Simulation summary

| compound | space group | case | theory | atomic volume [Å³/atom] | lab value |
|---|---|---|---|---|---|
| Al3PAs2 | P3m1 | - | GFN1-xTB (tight binding) | 21.5 | - |
| PbCaTiZrO6 | F-43m | - | DFT (PBE) | 13.2 | - |
| AgAl | Cmmm | under 5 GPa | DFT (PBE) | 16.4 | AgAl (R-3m) at ambient pressure: volume 17.18 Å³/atom (diffraction) |
| KCoF3 | P4/mmm | at 1.5 GPa | SevenNet-0 (machine-learned potential) | 13.5 | KCoF3 (Pm-3m) at ambient pressure: volume 13.49 Å³/atom (diffraction) |